Simulation summary

ordered AgIn<sub>0.5</sub>Ga<sub>0.5</sub>SeTe (C2) by HSE06 → wavenumber of the lowest-lying optical phonon at the Brillouin zone centre (negative if imaginary) 27.54 cm⁻¹
ordered Hf<sub>0.25</sub>Zr<sub>0.75</sub>H<sub>2</sub> (I4/mmm) by LDA → volume per atom 8.7 Å³ per atom
Ga2AsSb (R-3m) by SOGGA11 → electronic density of states near the Fermi level (within about 0.2 eV) 0.444 states/eV per atom, ⟨v<sub>F</sub>⟩ 9.546 10⁵ m/s
NbW3 (Immm) by HSE06 → electronic density of states near the Fermi level (within about 0.2 eV) 0.300 states/eV per atom, ⟨v<sub>F</sub>⟩ 8.953 10⁵ m/s
Ga3NPAs (Imm2), on the lattice of Al3NPAs by HSE06 → calculated E<sub>gap</sub> 0.76 eV
Al<sub>2</sub>MnS<sub>2</sub>Se<sub>2</sub> (P1) by PBEsol → highest zone-center phonon frequency of the computed cell 419.0 cm⁻¹, maximum local spin moment 4.134 μ_B
GdYO2F2 (C2/m) by HSE06 → calculated E<sub>gap</sub> 6.40 eV
double perovskite La<sub>2</sub>MgGeO<sub>6</sub> by PBEsol → volume per atom 11.6 Å³ per atom
B2 ruthenium monoaluminide by PET-OMAD-S (machine-learned potential) → volume per atom 13.2 Å³ per atom [expt.: volume = 13.39 Å³/atom (diffraction)]
Ga5P4Sb (Imm2) by PBEsol+D3 → E<sub>f</sub> -0.31 eV per atom
SnCeMg (I4/mmm) by PBEsol (remark: without LO-TO splitting) → highest optical phonon frequency at Γ 242 cm⁻¹
ordered K<sub>1.5</sub>Rb<sub>0.5</sub>InSb (Pm), at the lattice parameters of K<sub>3</sub>RbAg<sub>2</sub>Sb<sub>2</sub> by r2SCAN → calculated E<sub>gap</sub> 0.00 eV
InBr<sub>2</sub>Cl (P1) by r2SCAN+rVV10 → volume per atom 29.5 Å³ per atom
ordered BaS<sub>0.5</sub>Se<sub>0.5</sub> (R3m) by OFR2 → calculated minimum direct energy gap 2.402 eV
SnTlAgClF<sub>5</sub> (P1) by r2SCAN → avg. NN distance (Cl) 2.442 Å
PdCaF<sub>6</sub> (Fm-3m), (111) in-plane biaxial strain of +1% by PBEsol → strain energy 0.454 meV per atom, average in-plane stress (σ<sub>xx</sub> + σ<sub>yy</sub>)/2 (tensile > 0) 0.413 GPa
ordered MgSn<sub>0.5</sub>Ge<sub>0.5</sub>P<sub>2</sub> (I-4) by r2SCAN → E<sub>f</sub> -0.40 eV per atom
Ga<sub>2</sub>InP<sub>3</sub> (I-4m2), at a pressure of 8 GPa by WC → calculated E<sub>gap</sub> 1.28 eV
LaInSe2 (R3m) by r2SCAN → electron band mass 1.06 m₀
Au<sub>2</sub>B (Pnnm) by r2SCAN-L → electronic density of states near the Fermi level (within about 0.4 eV) 0.312 states/eV per atom
ordered K<sub>0.5</sub>Li<sub>0.5</sub>CuBr<sub>2</sub> (I222) by r2SCAN → volume per atom 27.8 Å³ per atom
SnPbSSe (R3m), (0001) in-plane biaxial strain of -2% by SevenNet-0 (machine-learned potential) → volume per atom 27.5 Å³ per atom
NbTiSi<sub>2</sub> (Pmc2<sub>1</sub>) by r2SCAN → electron-phonon coupling strength λ 0.478, electronic MFP λ<sub>e</sub> (T = 300 K) 4.699 nm
Mn<sub>2</sub>YGeSi (I4mm) by LDA → net magnetic moment μ 0.69 Bohr magnetons per atom
Au<sub>2</sub>Ag<sub>2</sub>La (Immm) by HSEsol (remark: doubtful: the cell and its end members may not have kept one structure) → E<sub>mix</sub> (ref. LaAu<sub>4</sub> and LaAg<sub>4</sub>, both I4/mmm) -38.47 meV per atom
MgTe (F-43m) by LDA → average electronic part of the relative permittivity 5.652, direction-averaged n(0) 2.377, birefringence (n<sub>e</sub> − n<sub>o</sub>) 0.000
Ga<sub>2</sub>CrS<sub>4</sub> (P-3m1), (0001)-plane biaxial strain: +1.5%, cell clamped out of plane by LDA → net magnetic moment μ 0.48 Bohr magnetons per atom
HfZn<sub>2</sub>O<sub>4</sub> (C2/m) by SCAN+rVV10 → electron band mass 0.35 m₀
hafnium(IV) oxide (C2/m) by r2SCAN → mean nearest-neighbour (NN) distance of hafnium for a coordination number of 6 2.089 Å
ordered LiBa<sub>0.25</sub>Sr<sub>0.75</sub>P (C2/m) by PBEsol → shear modulus (VRH average) 36.17 GPa, aggregate Young's modulus Y (VRH) 86.11 GPa, highest zone-center phonon frequency of the computed cell 419.1 cm⁻¹, E<sub>mix</sub> (ref. LiBaP and LiSrP, both P63/mmc) 4.885 meV per atom, Voigt-Reuss-Hill Poisson ratio ν<sub>VRH</sub> 0.190, polycrystalline longitudinal elastic wave velocity v<sub>l</sub> 5.261 km/s
SnIn<sub>2</sub>ZnSb<sub>4</sub> (I-42m) by PBEsol → wavenumber of the lowest-lying optical phonon at the Brillouin zone centre (negative if imaginary) 39.50 cm⁻¹, κ<sub>l</sub>,avg (300 K) 9.663 W/mK, 300 K lattice thermal conductivity (LTC) transverse to the c axis 9.695 W/mK, c-axis component of the lattice thermal conductivity tensor at room temperature 9.600 W/mK, orientation-averaged phonon thermal conductivity at room temperature for isotopically pure material 9.762 W/mK
Fr2NaBiH2F4 (I4/mmm) by r2SCAN+D3(BJ) → calculated E<sub>gap</sub> 2.73 eV